Computed values

[vdW-DF-cx] BaCu2S2 in I4/mmm, +0.75% uniaxial strain along [110]: volume = 18.9 Å³ per atom [expt.: unstrained BaCu2S2 (Pnma): volume = 19.67 Å³/atom (diffraction)]
[r2SCAN] Al₃Sc₅ in I4/mcm: volume = 21.3 Å³ per atom
[r2SCAN] GaCoNi₂O₆ in R3, +2% biaxial strain in the (0001) plane: strain normal to the (0001) plane = -1.793 %
[r2SCAN] Nb4Si4BiSb3 in I4mm: lattice constant a = 5.193 Å, lattice constant c = 16.54 Å, density = 7.879 g/cm³, mean distance to the nearest neighbour = 2.710 Å
[PET-OMat-S (machine-learned potential)] In₆Te₂S in C2/m: volume = 31.8 Å³ per atom
[r2SCAN+D4] CH₈N₄O₄Te in P1̄ (remark: doubtful: it includes the strain energy of another functional's geometry): formation energy = -0.51 eV per atom
[HSE06] vacancy-ordered double perovskite Rb2SeBr6 in Fm-3m: theoretical band gap = 2.66 eV
[PBEsol] MnCoPtAl in F-43m: formation energy = -0.52 eV per atom
[RPA@r2SCAN] Mo₄C₃ in R3̄m: formation energy = 0.03 eV per atom
[rev-vdW-DF2] hexagonal NiSrO₃ in P6₃/mmc, at 3 GPa: mean electron effective mass = 1.21 electron masses
[PBEsol+DMFT] FeCaOTe in P2₁/m, +2% biaxial strain in the (001) plane: largest lasting moment of a d shell in the paramagnet = 3.774 μB, largest instantaneous moment of a d shell = 3.808 μB
[PBEsol] CuPt2CoAl4 in Cmmm: density of states within about 0.2 eV of the Fermi level = 0.414 states/eV per atom